Computed values

| formula | symmetry | case | theory | remark | largest on-site spin moment [μ_B] | lab value |
|---|---|---|---|---|---|---|
| VOCl | Pmmn | - | LAK | - | 1.865 | ordered moment 1.3 μB (for V, roughly, at 2 K, by neutron diffraction, on a powder) |
| NaMnAsO<sub>4</sub> | Pnma | - | PBE | not the ground state | 4.101 | - |
| Cs<sub>2</sub>VP<sub>2</sub> | Ibam | - | PBE | - | 1.090 | - |
| sodium chromite (NaCrO<sub>2</sub>) | C2/m | - | LDA (VWN)+U | - | 2.641 | - |
| Li<sub>2</sub>FeHfF<sub>8</sub> | I-4 | - | PBE+U | - | 3.800 | - |
| MgCd<sub>2</sub>MnS<sub>4</sub> | Pm | - | r2SCAN | - | 4.241 | - |
| Sr2LaRuO6 | R-3 | - | PBEsol | - | 1.984 | - |
| nickel orthosilicate (Ni<sub>2</sub>SiO<sub>4</sub>) | Fd-3m | ferromagnetically ordered | PBE | - | 1.608 | Ni2SiO4 (Pnma): ordered moment 2.03 μB (for Ni, 2 K, neutron powder diffraction) |
| Mn2CuAs2O8 | P21/c | - | PBE+U | - | 4.600 | - |
| MnSb<sub>2</sub>F<sub>12</sub> | - | 2D form, in-plane uniaxial ε = +0.75%, ⊥ shortest lattice translation | HSE03 | - | 4.289 | - |
| Na<sub>4</sub>Fe<sub>3</sub>O<sub>6</sub> | C2/m | - | PBE+U | - | 3.670 | - |
| cubic CaVO<sub>3</sub> | Pm-3m | at a pressure of 12 GPa | r2SCAN | doubtful | 0.593 | - |